DFT (r2SCAN) gives Hf₃ZrMoWN₆ [R3] a mean atomic volume of 11.4 Å3/atom. MACE-MPA-0 (machine-learned potential) predicts that GaAl₂P₃ [Cmc2₁] (44% unlike-species pairs, Cmc21 ordering) has a mean atomic volume of 20.9 Å3/atom. DFT-PBEsol gives Ba₂PbSb₂ [Cmc2₁] a mean atomic volume of 38.3 Å3/atom. DFT-PBEsol predicts that NaScMn₄As₄ [C2/m] (+2% (010) biaxial strain) has a mean atomic volume of 15.8 Å3/atom. MACE-MPA-0 (machine-learned potential) predicts that H₂InTiO₄ [Pm] has a mean atomic volume of 9.7 Å3/atom. PET-OMAD-S+D3(BJ) (machine-learned potential) predicts that Hf₂ZrS₆ [C2/m] (+1% (001) biaxial strain) has a mean atomic volume of 20.6 Å3/atom. SevenNet-0 (machine-learned potential) gives MgCdZn₂O₄ [P3m1] a mean atomic volume of 13.4 Å3/atom. PET-OMat-S+D3(BJ) (machine-learned potential) gives Mg₂SnSiN₄ [I4̄] a mean atomic volume of 12.2 Å3/atom. DFT-PBEsol gives Mn₅Fe₅B₄Si₂ [Cm] (-2% (001) biaxial strain) a mean atomic volume of 9.3 Å3/atom. MACE-MPA-0 (machine-learned potential) predicts that Pd2CoNiGe2 [P-6m2] has a mean atomic volume of 13.4 Å3/atom. rev-vdW-DF2 predicts that Ta₂SnS₆ [C2/m] has a mean atomic volume of 20.5 Å3/atom. PET-OMAD-S (machine-learned potential) predicts that TaNbO₅ [I4mm] (under an applied pressure of 2 GPa) has a mean atomic volume of 18.6 Å3/atom. MACE-MPA-0 (machine-learned potential) gives ZrNbN2 [P-6m2] (+0.5% biaxial strain in the (0001) plane) a mean atomic volume of 11.5 Å3/atom. DFT-PBEsol gives LiNbNCl [P6̄m2] (under an applied pressure of 9 GPa) a mean atomic volume of 11.8 Å3/atom. DFT-PBEsol gives K₃RbNa₄Se₄ [P4̄3m] a mean atomic volume of 32.3 Å3/atom. PBE+D3 gives CuSe [P4/nmm] (+2.4% (001) biaxial strain) a mean atomic volume of 18.6 Å3/atom. Experiment gives unstrained CuSe (P63/mmc) a volume of 19.31 Å³/atom (diffraction). PBE+U gives Ca₃IrNiO₇ [I4mm] a mean atomic volume of 12.5 Å3/atom. DFT (r2SCAN) gives Y₂SiGeO₇ [Cm] a mean atomic volume of 13.6 Å3/atom. DFT-PBE predicts that Pb2BiNbO6 [Amm2] (-2% uniaxial strain along [001]) has a mean atomic volume of 17.9 Å3/atom. DFT-PBEsol gives Ta₂V₃CN₄ [Cm] a mean atomic volume of 9.5 Å3/atom. DFT-PBEsol gives KVAs [P4/nmm] a mean atomic volume of 26.8 Å3/atom. PET-OMat-S (machine-learned potential) predicts that Pb₂Sn₂Se₃S [I4/mmm] (under an applied pressure of 2 GPa) has a mean atomic volume of 27.2 Å3/atom. MACE-MPA-0 (machine-learned potential) predicts that NiCu [I41/amd] (+0.75% biaxial strain in the (001) plane) has a mean atomic volume of 11.4 Å3/atom. EAM (force field) predicts that AgAu [R3̄m] has a mean atomic volume of 16.8 Å3/atom.